According to PET-OMat-S (machine-learned potential), the (100) facet of Pb6S5Se in C2/m, #12 (film 18.9 angstroms in thickness) has an E_surf of 0.38 J m-2.
At the BLYP level, Hf5GeN8 in R-3m, #166 shows an orientationally averaged effective hole mass (harmonic average) of 0.634 mₑ.
At the SevenNet-l3i5 (machine-learned potential) level, CuPt-ordered In0.5Ga0.5Sb in R3m, #160 shows an E_f of -0.11 eV per atom.
At the PBEsol level, the (010) surface of thenardite (Na2SO4) in Fddd (9.8 Å film) shows a theoretical min. direct gap of 4.496 eV.
At the r2SCAN+rVV10 level, C14 Mg2Y shows a DOS within ~0.4 eV of EF of 0.966 states/eV per atom.
At the PW91 level, a substitutional Se impurity at the I site in Na3Cl2I in P-3m1, #164 (biaxially strained by +2.4% in the ordered crystal's own (0001) plane, 1 out of 4) shows a maximum spin magnetic moment on a single atom of 0.715 Bohr magnetons.
According to PBEsol, a neutral missing Nd atom in NaCl-type NdS (32-atom simulation cell) has a mean radial displacement of the defect's first coordination shell (positive outward) of 0.010 Å and a maximum host-atom displacement of 0.025 Å.
At the PBE level, neutral interstitial Cl in Li2AgCl3 in Immm, #71 (30-atom simulation cell) (remark: doubtful) shows a total spin moment per cell of 1 Bohr magnetons and a maximum spin magnetic moment on a single atom of 0.157 Bohr magnetons.
At the PBE level, the (001) facet of Ni3Al4 in C2/m, #12 (film 13.6 angstroms in thickness) shows a vacuum work function of 4.38 eV.
At the PBE level, neutral interstitial N in ordered Ge0.5Si2.5N4 in Pm, #6 (28-atom simulation cell) shows a maximum host-atom displacement of 0.150 Å.
According to PBE0, neutral antisite Ge on the Si sublattice in Y2GeSiO7 in Cm, #8 (55-atom simulation cell) has a theoretical width of the largest electronic gap close to EF of 6.952 eV and a theoretical energy of the lowest unoccupied state relative to the highest occupied state of 6.952 eV.
At the PBE level, a substitutional Se impurity at the S site in pyrite-type NiS2 (dopant: Se, 12.5%) shows a DOS within ~0.4 eV of EF of 0.716 states/eV per atom.
At the PBEsol level, Bi2Sb2S3Te3 in Cm, #8 (remark: doubtful: the gap is so narrow that the bands may be crossed or inverted) shows a theoretical band gap of 0.04 eV.
At the PBEsol level, MgCdZn2S4 in Amm2, #38 shows a lattice parameter along the a axis of 3.905 Å, a b-axis lattice constant of 7.794 Å and a cell length c of 11.20 Å.
At the HSE06@PBE level, the (100) surface of monoclinic GaAlO3 in C2/m (5.8 Å film) shows a theoretical min. direct gap of 5.067 eV. Experiment gives GaAlO3 (alloy, R-3c) a band gap of 6.45 eV (film, XPS energy-loss onset).
At the r2SCAN level, NbW3Se7S in Pm, #6 (remark: doubtful: it includes the strain energy of another functional's geometry) shows a ΔE_mix vs. Pm NbW3Se8 and Pm NbW3S8 of 10.87 meV/atom.
At the PBE level, a neutral missing S atom in MnS in R-3m, #166 (28-atom simulation cell) shows a total spin moment per cell of 0.000 Bohr magnetons and a maximum spin magnetic moment on a single atom of 4.101 Bohr magnetons.
According to LDA, the (111) surface of VAg3 in Pm-3m (9.5 Å film) has a DOS within ~0.2 eV of EF of 0.998 states/eV per atom, a spin polarization near the Fermi level of 60.56 % and a maximum spin magnetic moment on a single atom of 3.009 Bohr magnetons.
At the PET-OMat-S (machine-learned potential) level, Mn2ZnAl in P4/mmm, #123 shows a cell volume per atom of 13.4 Å³/atom.
At the r2SCAN+D3(BJ)-ATM level, the (10-10) facet of InN (film 15.3 angstroms in thickness) shows an electron affinity (EA) of 4.94 eV. When InN (P63mc) is measured, the electron affinity is 5.8 eV.
At the LDA level, ordered AlP0.875Sb0.125 in Cm, #8 (remark: doubtful: it includes the strain energy of another functional's geometry) shows an E_f of -0.51 eV per atom.
According to PBEsol, Pd2GeSi in Pmn21 has an E_f of -0.56 eV per atom.
According to HSE06@PBE, WMoS2Se2 in Pm, #6 has a theoretical min. direct gap of 1.917 eV. Experiment gives WMoS2Se2 (alloy, P63/mmc) an optical gap of 1.74 eV (nanostructure, UV-Vis absorbance).
According to rSCAN, NaLiTaNbO6 in R3, #146 (remark: doubtful: it includes the strain energy of another functional's geometry) has a ΔE_mix vs. R3 Li2TaNbO6 and R3 Na2TaNbO6 of 16.98 meV/atom.